Simulation summary

Mn2Co4SnSb in R-3m | PBE | magnetic moment: 1.4 μB per atom [observed: Co2MnSn0.5Sb0.5 (alloy, Fm-3m): saturation moment per atom = 1.315 μB (5 K, SQUID)]
niningerite (magnesium sulphide) | PBEsol | mean atomic volume: 17 Å³ per atom [observed: volume = 17.61 Å³/atom (diffraction)]
GeSi$_{4}$ in R3m, no. 160, +1% (10-10) biaxial strain | PBEsol | calculated lowest direct band-gap energy E$_{dir}$: 1.148 eV
SnSi5 in Imm2, -2% biaxial strain in the (001) plane | PBEsol | mean atomic volume: 22 Å³ per atom
Al$_{4}$AsPSb$_{2}$ in P-42m, no. 111 | PBE+D3(BJ) | calculated energy gap: 0.7 eV
Sn3Si5 in Cm, -2.4% uniaxial strain along [100] | PET-OMat-S (machine-learned potential) | strain-induced change in total energy: 4.933 meV per atom | uniaxial normal stress (compression negative): -2.559 GPa
cobalt (Co) in Fd-3m, no. 227 | r2SCAN | elastic stiffness c44: 114.5 GPa | largest single-site spin moment (m$_{max}$): 2.018 Bohr magnetons | VRH Poisson's ratio: 0.300 | polycrystalline longitudinal sound velocity: 6.176 km/s | transverse acoustic velocity v$_{T}$ in polycrystalline form: 3.303 km/s | Debye temperature from elastic constants: 489.9 K [observed: Co (P63/mmc): ordered moment = 1.71 μB (powder, for Co), longitudinal speed of sound = 5.88 km/s (293 K); Co (fcc + hcp): transverse speed of sound = 2.98 km/s (polycrystal, cast, mixed 33% fcc and 67% hcp); Co (hexagonal, P63/mmc): Poisson's ratio = 0.31; Co (phase not stated): Debye temperature = 445 K (low temperature limit)]
Au$_{4}$In$_{3}$Sn in Pmm2, no. 25, -3% (010) biaxial strain | PBEsol (remark: doubtful: the k-mesh, or the interpolation on it, may be too coarse) | electronic density of states near the Fermi level (within about 0.2 eV): 0.318 states/eV per atom